Compound	Symmetry	Case	Functional	Remark	Result	experiment
HfTi3O8	Cmmm	on the lattice of GeTi3O8	r2SCAN0	-	calculated lowest direct bandgap 4.921 eV	-
tetragonal copper gallium selenide CuGa5Se8	P-42m	-	GGA-PBEsol	-	mean atomic volume 23.4 Å3/atom	-
orthorhombic WSnO4	-	(100) biaxial strain, ε = +2%	HSE06@PBE	-	calculated band gap 1.99 eV	unstrained WSnO4 (α, orthorhombic, Pnna): band gap = 1.7 eV
Re1 S1 Se1	-	two-dimensional crystal	LDA	-	electronic DOS in a window of about ±0.2 eV centered on the Fermi energy 0.528 states/eV per atom	-
HfWSi	Ima2	-	PET-OMAD-S (machine-learned potential)	-	mean atomic volume 16.0 Å3/atom	-
hexagonal SiO2 (silicon dioxide)	P6_222	(0001) biaxial strain, ε = +1%	PET-MAD-S 1.6 (machine-learned potential)	-	mean atomic volume 13.8 Å3/atom	unstrained SiO2 (P6222): volume = 13.23 Å³/atom (diffraction)
AgAuHgSiTe4	I-4	-	GGA-PBE	doubtful: it includes the strain energy of another functional's geometry	E_form -0.07 eV per atom	-
tetragonal NiCuAl2 intermetallic	P4/mmm	+3.6% equibiaxial strain in (001), other strain components zero	PW91	-	electronic DOS in a window of about ±0.2 eV centered on the Fermi energy 0.267 states/eV per atom; average v_F 8.621 10⁵ m/s; E_strain 27.97 meV atom⁻¹; mean biaxial stress (tension positive) 8.869 GPa	-
tetragonal ScTaO4 (scandium tantalate)	P-4m2	at a pressure of 3 GPa	LDA	-	mean atomic volume 9.9 Å3/atom	-
rhombohedral Bi1 Fe1 La1 O6 Sc1	R3	-	r²SCAN	not the ground state	calculated band gap 1.86 eV	-
MnFeRh2	P4/mmm	-	MACE-MPA-0 (machine-learned potential)	-	θ_D from the mean sound velocity 364.4 K	-
HfMoTi2O8	Pmmm	-	revTPSS	doubtful: it includes the strain energy of another functional's geometry	E_form -2.76 eV per atom	-
WC-type vanadium mononitride	P-6m2	+1% uniaxial strain parallel to [1-100]	GGA-PBEsol	-	mean atomic volume 8.4 Å3/atom	unstrained VN (Fm-3m): volume = 8.82 Å³/atom (293 K, diffraction)
rhombohedral titanium yttrium scandium oxide TiYSc2O6	R32	at a pressure of 10 GPa	mBJ	-	magnetic moment 0.10 Bohr magnetons per atom	-
MoS2 (molybdenum disulphide)	-	two-dimensional crystal	LDA	without LO-TO splitting	highest optical phonon frequency at Γ 477 cm^-1	-
monoclinic C1 Li2 O7 Si1 Sn1	P2_1/m	-	GGA-PBE	-	electron effective mass 0.62 m0	-